Simulation summary

| formula | symmetry | case | experiment | method | remark | result |
|---|---|---|---|---|---|---|
| tetragonal CsBrF2 | P4/mmm | - | - | r²SCAN | - | ρ 3.91 g/cc; atomization energy per atom 2.81 eV/atom |
| monoclinic CrSeS | C2/m | - | - | r2SCAN+rVV10 | - | ρ 4.74 g/cc; energy relative to competing phases 33 meV/atom; atomization energy per atom 3.96 eV/atom |
| monoclinic Li2Ni2MnO5 | C2/m | - | - | r2SCAN+U | - | maximum local magnetic moment 2.74 Bohr magnetons; μ_0M_s 0.00 T; min(E_non-FM) − EFM -43 meV per magnetic atom |
| rhombohedral TlBO3 | R-3c | temperature: 300 | - | Boltzmann equation in PET-MAD (on a structure that the potential relaxed and DFT didn't) | - | phonon MFP at 50% of cumulative κL at 300 K from the Boltzmann transport equation with an MLIP 22.0 nm |
| trigonal boric oxide | P32 | - | B2O3 (amorphous): static permittivity = 3.2 (trace sodium oxide impurity) | r2SCAN+rVV10 | - | total (electronic + ionic) dielectric constant 3.3 |
| tetragonal ThMn2SiAs4 | I-42m | - | - | r²SCAN | - | ρ 6.35 g/cc; energy relative to competing phases 108 meV/atom; atomization energy per atom 4.16 eV/atom |
| tetragonal Ba3La8CdSe16 | P-4 | - | - | r2SCAN+rVV10 | - | calculated E_gap 1.62 eV |
| orthorhombic strontium chlorite | Amm2 | - | - | r²SCAN | - | formation energy -0.78 eV/atom |
| NaNi2S3 | P-3m1 | - | - | HSE06 | - | calculated E_gap 0.97 eV |
| tetragonal CaMgPd5 | I-4m2 | - | - | r²SCAN | - | formation energy -0.52 eV/atom |
| cubic KHg3 | Pm-3m | - | KHg3 (phase not stated): formation enthalpy = -20 kcal/mol (298 K) | r²SCAN | - | formation energy -0.22 eV/atom |
| NaAlSiS4 | I-4 | - | - | HSE06 | - | calculated min. direct gap 4.89 eV |
| CsGaTe2 | C2/c | - | - | r2SCAN+rVV10 | without LO-TO splitting | highest phonon wavenumber at q = 0 (without LO–TO splitting) 234 cm-1 |
| orthorhombic BaPdS2 | Cmcm | temperature: 300 | - | PET-OMAD, anharmonic (SCPH), static frequency at 300 K, on a structure that the potential relaxed and DFT didn't | - | static ω(Γ) of the lowest optical branch at T = 300 K (SCPH, MLIP) 52 cm-1 |
| tetragonal beryllium telluride | P4/nmm | temperature: 300, bands: hse06, carriers: holes, doping: 19 | - | r2SCAN's bands fitted to HSE06's (with spin-orbit coupling) | - | energy gap Eg of the band structure used, at the HSE06+SOC level 1.82 eV |
| rhombohedral NaSnSe2 | R-3m | - | - | r2SCAN+rVV10 | - | principal plasma energy ratio ħω_p,mid/ħω_p,max 1 |
| KNH2 | P21/m | - | formation enthalpy = -129 kJ/mol, or -0.334 eV/atom (298 K) | r2SCAN+D3 | - | formation energy -0.46 eV/atom |
| hexagonal YCuSi | P63/mmc | - | - | linear response in PBEsol | - | electron-phonon mass enhancement parameter λ 0.33 |
| tetragonal V3Fe3H | P4/mmm | - | - | r²SCAN | - | average volume per atom 11.1 Å^3/atom |
| Rb2BiSbTe4 | P2/m | - | - | r2SCAN+rVV10 | - | net magnetization 0.00 μB per atom |
| rhombohedral Bi2InSe4I | R3m | - | - | r2SCAN with spin-orbit coupling | - | r²SCAN band gap including spin–orbit coupling 0.52 eV |
| trigonal Hf3Co2Ru | P-3m1 | - | - | r²SCAN | - | maximum local magnetic moment 1.44 Bohr magnetons; μ_0M_s 0.25 T; absolute DOS spin polarization at EF 65 %; min(E_non-FM) − EFM 56 meV per magnetic atom |
| hexagonal KLi3Bi2 | P63/mmc | - | - | HSE06 | - | calculated E_gap 0.00 eV |
| tetragonal Li15Ca5YF28 | P4mm | - | - | r²SCAN | - | average volume per atom 10.1 Å^3/atom |